First-principles data

- Zr₂Al in P6̄2m: DFT (LDA) atomic volume 20.0 Å³ per atom
- Li2CuBiS4 in I-42m: DFT-HSE06 atomic volume 21.5 Å³ per atom
- Ga3BP4 in Amm2: DFT-PBEsol atomic volume 17.8 Å³ per atom
- Hf₂GaSb₃ in P4̄m2: vdW-DF3-opt2 atomic volume 22.1 Å³ per atom
- epsilon1-Cu3Ge in Pmmn: vdW-DF-cx atomic volume 12.5 Å³ per atom
- TiPtCu2 in I4/mmm: DFT (LDA) atomic volume 12.9 Å³ per atom
- AlPS₄ in I222: rev-vdW-DF2 atomic volume 24.1 Å³ per atom; vs lab value: AlPS4 (P222): volume = 23.99 Å³/atom (diffraction)
- NbIrCo₂ in P4/mmm, (110) in-plane biaxial strain of +0.8%: DFT-HSE06 atomic volume 12.8 Å³ per atom
- ordered Sn₀.₂Si₀.₈C in Imm2: DFT-r2SCAN atomic volume 11.3 Å³ per atom
- TiCu₂Ga in P4/mmm: OFR2 atomic volume 13.4 Å³ per atom
- Sr₂ScRuO₆ in Fm3̄m: mBEEF (remark: not the ground state) atomic volume 12.9 Å³ per atom
- MgCdSeS in Pmm2, (001) in-plane biaxial strain of -1.5%: HSE03 atomic volume 20.1 Å³ per atom